[r2SCAN+rVV10] CsRb3(SeH)2I2 (R3m): pressure dependence of the mean index of refraction d⟨n⟩/dP = 44.26 10⁻³ per GPa, stress-optical constant C_max = 32.03 per TPa, largest longitudinal-mode acousto-optic figure of merit = 55.80 10⁻¹⁵ s³/kg, Brillouin figure (n⁷p²/ρv)_max = 312.1 10⁻⁹ m² s/kg
[r2SCAN meta-GGA] PdPt3S4(101) surface (P42/m): surface energy per unit area = 1.1 J m-2
[phonons alone in PBEsol, with the spins held in order, at 300 K] L12 MnPt3 (Pm-3m): mean free path of conduction electrons at room temperature limited by lattice vibrations alone = 14.0 nm, phonon contribution to the electrical resistivity at room temperature = 7.65 μΩ-cm
[r2SCAN+rVV10] orthorhombic ZnSnN2 (Pna21): crystallographic density D_x = 6.58 g/cm3, formation energy ΔE_cp relative to the most competing phases = -104 meV/atom, E_coh per atom = 3.81 eV atom⁻¹
[crystal optics for second-harmonic generation (r2SCAN+rVV10's bands, shifted to HSE06's gap)] SrCa3Sb4S8F4 (P1), wavelength: 2090: walk-off angle along the optimal phase-matching direction at 2090 nm = 12.6 deg, optical anisotropy Δn (2090 nm) = 0.806, shortest wavelength generated by phase-matched frequency doubling = 802 nm
[HSE06 hybrid DFT] RbK2Au3P2 (R-3m): theoretical minimum direct band gap = 1.66 eV, theoretical band gap with SOC = 1.42 eV
[DD-r2SCANH with spin-orbit coupling] KZn4As2P (P4/mmm): difference between the lowest direct and fundamental band gaps (E_dir − E_g) in DD-r2SCANH = 0.00 eV
[r2SCAN+rVV10] Ge2As2Se (Cmc21): net magnetization = 0.0 μB per atom
[Boltzmann equation in PET-MAD, on a structure that the potential relaxed and DFT didn't] YNiSb (F-43m), temperature: 300: average κ_L at room temperature (MLIP, BTE) = 6.93 W/(m K), lattice thermal conductivity along the most conductive direction at room temperature from the Boltzmann transport equation with a machine-learned potential = 6.93 W/(m K), smallest eigenvalue of κ_lat (ML potential, phonon BTE, T = 300 K) = 6.93 W/(m K), lattice thermal conductivity anisotropy ratio κ_max/κ_min at room temperature (BTE, machine-learned potential) = 1.00, isotopically pure mean κ_L at room temperature (MLIP, BTE) = 7.08 W/(m K), MLIP-predicted mean relative line width of the phonon modes at room temperature from the Peierls-Boltzmann equation = 1.02 % [experiment: thermal conductivity = 2.3 W/(m K) (300 K, lattice part)]
[r2SCAN meta-GGA] LiGaAl2O5 (Ima2): minimum principal strain per unit electric field along the polar axis = -2.1 pC/N, largest shear piezoelectric strain constant = 20.1 pC/N, maximum thickness-shear electromechanical coupling coefficient k² = 11.9 %
[AMSET without the carriers' screening of phonons (r2SCAN's bands fitted to HSE06's, with spin-orbit coupling)] YRhTe (F-43m), temperature: 600, bands: hse06, carriers: holes, doping: 19: hole mobility at 600 K (AMSET) = 204 cm² V⁻¹ s⁻¹, hole mobility μ_h at 600 K along the second-highest-mobility axis (AMSET) = 204 cm² V⁻¹ s⁻¹, POP share of the total hole scattering rate at 600 K (pure crystal) = 98 %, polar optical phonon scattering rate of holes in the pure crystal at 600 K = 31.8 per ps, AMSET-calculated mobility at 600 K for a hole concentration of 10¹⁹ cm⁻³ = 149 cm² V⁻¹ s⁻¹, σ (p = 10¹⁹ cm⁻³, 600 K, AMSET) = 239 S/cm
[r2SCAN+rVV10] NiSeS (Imma): theoretical electronic band gap = 0.0 eV
[r2SCAN meta-GGA] HfTa7SbTeO25(106) surface (Amm2) (remark: may be polar): surface energy per unit area = 1.0 J m-2
[AMSET without the carriers' screening of phonons (r2SCAN's bands fitted to HSE06's, with spin-orbit coupling)] YScTe2Se2 (P21/c), temperature: 600, bands: hse06, carriers: electrons, doping: 19: electron mobility at 600 K (AMSET) = 59 cm² V⁻¹ s⁻¹, μ_e (AMSET, 600 K, second-best axis) = 1 cm² V⁻¹ s⁻¹, polar optical phonon (POP) fraction of intrinsic electron scattering at 600 K = 60 %, inverse electron lifetime due to polar phonons in the impurity-free crystal at 600 K = 90.3 per ps, electron mobility at n = 10¹⁹ cm⁻³ and 600 K (AMSET) = 51 cm² V⁻¹ s⁻¹, n-type electrical conductivity from AMSET at a carrier density of 10¹⁹ cm⁻³ and T = 600 K = 82 S/cm
[r2SCAN meta-GGA] SmNi2B2C(101) surface (I4/mmm), no spin: surface energy per unit area = 2.0 J m-2
[r2SCAN meta-GGA] Cr3Tc2C4 (P63/mmc): crystallographic density D_x = 7.97 g/cm3, formation energy ΔE_cp relative to the most competing phases = 77 meV/atom, E_coh per atom = 5.89 eV atom⁻¹, density of states at the Fermi energy = 0.39 per eV per atom